Computed values

As measured, CsGaS3 (P21/c) has a band gap of 2.78 eV (powder, optical absorption edge). When CsGaS₃ in P2₁/c is calculated with r2SCAN + SOC, the band gap Eg including spin-orbit coupling (r2SCAN) is 2.89 eV. We ran r2SCAN + SOC on Pt₂GeO₆ in C2/m and found that its band gap Eg including spin-orbit coupling (r2SCAN) is 1.93 eV. We ran r2SCAN + SOC on K₂Cd₃F₈ in C2/m and found that its band gap Eg including spin-orbit coupling (r2SCAN) is 4.46 eV. When NaTaS₆ in Cc is calculated with r2SCAN + SOC, the band gap Eg including spin-orbit coupling (r2SCAN) is 2.09 eV.